First-principles data

C14 Laves phase NbFe2 [P63/mmc] / r2SCAN+rVV10 / ΔEf -0.03 eV per atom [experiment: formation enthalpy = -61.505 kJ/mol, or -0.21249 eV/atom (298 K)]
USi2 [I41/amd] / HSE06 / ΔEf -0.60 eV per atom [experiment: formation enthalpy = -0.4481 eV/atom (tetragonal, 298 K)]
Tl2O [R-3m] / vdW-DF3-opt2 / ΔEf -0.65 eV per atom [experiment: formation enthalpy = -0.6106 eV/atom]
Ca2Ta2O7 [C2] / GGA-PBEsol / ΔEf -3.10 eV per atom
gamma-TiAl / vdW-DF-cx / ΔEf -0.41 eV per atom [experiment: formation enthalpy = -72.7 kJ/mol]
La5Ge3 [P63/mcm] / HSE06 / ΔEf -0.83 eV per atom
AlB2-type HoB2 / rVV10 / ΔEf -0.54 eV per atom
half-Heusler LiZnP / LAK / ΔEf -0.67 eV per atom
BeAl6O10 [P21/c] / PET-OMat (a learned potential that was trained on PBE), at its own relaxed structure and not DFT's / ΔEf -2.99 eV per atom [experiment: BeAl6O10 (phase not stated): formation enthalpy = -1344.9 kcal/mol (298 K)]
chalcopyrite AgGaS2 [I-42d] / rev-vdW-DF2 / ΔEf -0.53 eV per atom [experiment: formation enthalpy = -302.8 kJ/mol (298 K, EMF)]
Ga2Sn2S5 [Pna21] / HSE06, corrected for spin-orbit coupling / ΔEf -0.65 eV per atom
cubic CdF2 / GGA-PBE / ΔEf -2.18 eV per atom [experiment: formation enthalpy = -700 kJ/mol, or -2.42 eV/atom (298 K, thermochemical tables)]